Calculations on Hf₂ZrGeO₈ (space group #10) (-1% biaxial strain in the (001) plane) with MACE-MPA-0 (machine-learned potential) yield a cell volume per atom of 12 A^3/atom.
With CHGNet 0.3.0 (machine-learned potential), we obtain for BaCeO3 (space group Pm-3m) a cell volume per atom of 18 A^3/atom. When BaCeO3 (Pnma) is measured, the volume is 17.02 Å³/atom (298 K, diffraction).
Calculations on Zr₅TiN₆ (space group #12) (+4.5% uniaxial strain along [001]) with LDA yield a cell volume per atom of 11 A^3/atom.
With vdW-DF-cx, we obtain for NiAuSn₈ (space group #21) a cell volume per atom of 24 A^3/atom.
Calculations on Li₆CSe (space group #187) with PBEsol yield a cell volume per atom of 13 A^3/atom.
Calculations on ilmenite zinc metastannate (at 4.5 GPa) with rigid-ion Morse (force field) yield a cell volume per atom of 11 A^3/atom.
With MACE-MPA-0+D3(BJ) (machine-learned potential), we obtain for wurtzite beryllia (space group #186) a cell volume per atom of 7 A^3/atom. Experimentally, BeO (P63mc) has a volume of 6.90 Å³/atom (diffraction).
With PET-OMat-S (machine-learned potential), we obtain for FeCoB (space group #46) a cell volume per atom of 9 A^3/atom.
Calculations on Zr₃Si₃N₈ (space group #174) with MACE-MPA-0 (machine-learned potential) yield a cell volume per atom of 14 A^3/atom.
Calculations on PbAl₂SnO₆ (space group #164) with SevenNet-l3i5 (machine-learned potential) yield a cell volume per atom of 12 A^3/atom.
With bond-order (force field), we obtain for ordered CdSe₀.₃₇₅Te₀.₆₂₅ (space group #6) (-3.6% uniaxial strain along [010]) a cell volume per atom of 31 A^3/atom.
Calculations on GaAl₆P₇ (space group #160) with MACE-MPA-0+D3(BJ) (machine-learned potential) yield a cell volume per atom of 20 A^3/atom.
With Stillinger-Weber (force field), we obtain for Cd₂HgTe₃ (space group #156) a cell volume per atom of 34 A^3/atom.
With LAK, we obtain for rock-salt SnTe (space group Fm-3m) a cell volume per atom of 35 A^3/atom. When SnTe (Fm-3m) is measured, the volume is 31.55 Å³/atom (diffraction).
Calculations on Mg5Zn2O7 (space group R-3m) with rigid-ion Morse (force field) yield a cell volume per atom of 9 A^3/atom.
Calculations on Co₅Ag₆Cu (space group #156) (-1.2% biaxial strain in the (10-10) plane) with MACE-MPA-0 (machine-learned potential) yield a cell volume per atom of 15 A^3/atom.